compound	space group	measured	theory	V/N [A^3/atom]
NiBi$_2$O$_6$	P4$_2$/mnm	-	r2SCAN+U	12.6
Ag$_2$GeSe$_2$S	Cmc2$_1$	-	r2SCAN+rVV10	23.9
V$_3$NbTa$_4$	Pmmm	-	r2SCAN	16.6
D019 Ir$_3$W	-	volume 14.35 Å³/atom (diffraction)	r2SCAN	14.4
Cu$_2$GeSe$_2$S	Cmc2$_1$	-	HSE06+D3	19.8
sigma-Pt$_4$Ta$_{11}$	-	-	r2SCAN	17.1
Rh$_2$Mg$_3$Y$_4$	P2/m	-	r2SCAN	24.8
Y2OsC2	Pnma	-	r2SCAN	16.2
Mo$_3$Se$_3$Br	R$\bar{3}$	-	r2SCAN	22.8
N$_8$H$_{32}$SiTe$_3$Br$_{24}$	Pm$\bar{3}$m	-	HSE06+D3	16.9
TiTl$_2$O$_3$	Pnma	-	r2SCAN	16.4
AlPtSc	Pnma	-	r2SCANh	17.4